Computed values

| compound | space group | measured | theory | remark | bulk modulus [GPa] |
|---|---|---|---|---|---|
| RuAl2 | P4/mmm | - | DFT (PBEsol) | - | 142 |
| lutetium aluminum carbide LuAl3C3 | P63/mmc | - | DFT (PBEsol) | - | 171 |
| lithium bismuth niobium oxide Li2BiNbO6 | R3 | - | MACE-MPA-0 (machine-learned potential) | - | 100 |
| zinc-blende GaN | - | GaN (hexagonal): bulk modulus 210 GPa (derived from measured elastic constants, Brillouin scattering) | GFN1-xTB (tight binding) | - | 97 |
| spinel Lu2CdS4 | - | - | PET-OMat-S+D3(BJ) (machine-learned potential) | - | 72 |
| ordered Ge0.3Si0.7 | Cm | - | DFT-LDA | - | 90 |
| galena (PbS) | - | bulk modulus 52.9 GPa | optB88-vdW | - | 57 |
| BaAl2HfO6 | P4/mmm | - | DFT (PBE) | - | 186 |
| hafnium vanadium nitride HfVN2 | P4/mmm | - | DFT (PBEsol) | - | 274 |
| ordered HgS0.5Se0.5 | P63mc | - | Stillinger-Weber (force field) | - | 59 |
| barium titanium lead oxide Ba2TiPbO6 | Amm2 | - | MACE-MPA-0 (machine-learned potential) | - | 84 |
| L12 Nb3Si | - | - | SevenNet-l3i5 (machine-learned potential) | doubtful: the cell is unstable against strain in DFT | 179 |